r²SCAN run on zinc-blende ZnSe (space group F-43m), started as zinc blende finished: average volume per atom = 22.7 Å3/atom [experimental value: volume 22.76 Å³/atom (diffraction)]
PBEsol+DMFT run on rhombohedral VTe2 (space group No. 160) finished: largest screened d-shell local moment in the paramagnetic phase = 0.776 μB, highest instantaneous on-site magnetic moment of the d electrons = 2.019 μB, effective mass enhancement = 1.777
PET-OMat-S (machine-learned potential) run on InB4N2Sb3 (space group R3m) (remark: doubtful: it includes the strain energy of another functional's geometry) finished: heat of formation = 0.63 eV atom⁻¹
HSEsol run on BaAl2Ga2O7 (space group P63/m), at 4.5 GPa finished: calculated energy gap = 6.06 eV
r²SCAN run on rhombohedral LiTiPb2O6 (space group No. 146) finished: a = 5.451 Å, c lattice constant = 14.69 Å, mass density = 7.448 g cm⁻³, average nearest-neighbor distance = 2.022 Å, shortest Pb nearest-neighbour distance = 2.141 Å, maximum first-shell Pb–neighbour separation r_max = 2.355 Å
DFT-LDA run on trigonal Hf3TiC2S2 (space group No. 156) finished: electronic DOS in a window of about ±0.4 eV centered on the Fermi energy = 0.236 states/eV per atom
r2SCAN+rVV10 run on Mo2AlC MAX phase (space group No. 194) (remark: doubtful: it includes the strain energy of another functional's geometry) finished: heat of formation = -0.20 eV atom⁻¹
GGA-PBEsol run on rhombohedral PtAu2AgIn2 (space group No. 160), under 6 GPa finished: average volume per atom = 19.7 Å3/atom
HSE run on MgLa2 (space group I4/mmm) finished: Debye temperature from elastic wave velocities = 190.7 K
rSCAN run on trigonal Hf2TaWS8 (space group No. 156) finished: calculated energy gap = 0.00 eV
HSE run on Na2MgTiS4 (space group I-42m) finished: average volume per atom = 21.1 Å3/atom
EAM (force field) run on tetragonal TiTa4Fe5 (space group No. 123), ε_biax = +1.2% in the (001) plane finished: strain-induced change in total energy = 1.403 meV/atom, average in-plane normal stress (+ tensile, − compressive) = 1.402 GPa
GGA-PBEsol run on CsLi2I3 (space group P-4m2) finished: compression modulus = 15 GPa
r²SCAN run on Hg7S6Te (space group R-3m) finished: average volume per atom = 22.1 Å3/atom
PBEsol+SOC run on U3O8 (space group Cmmm), +0.75% biaxial strain in the (010) plane (remark: doubtful) finished: electronic DOS in a window of about ±0.4 eV centered on the Fermi energy = 0.947 states/eV per atom, maximum site-projected spin moment = 0.434 μB, maximum absolute local orbital moment = 0.648 μB
GGA-PBEsol run on orthorhombic MnFePt2Ni4 (space group No. 25), ε_biax = -0.8% in the (001) plane finished: a = 3.594 Å, cell length b = 3.638 Å, c lattice constant = 7.337 Å, mass density = 12.74 g cm⁻³, average nearest-neighbor distance = 2.519 Å, shortest Ni nearest-neighbour distance = 2.486 Å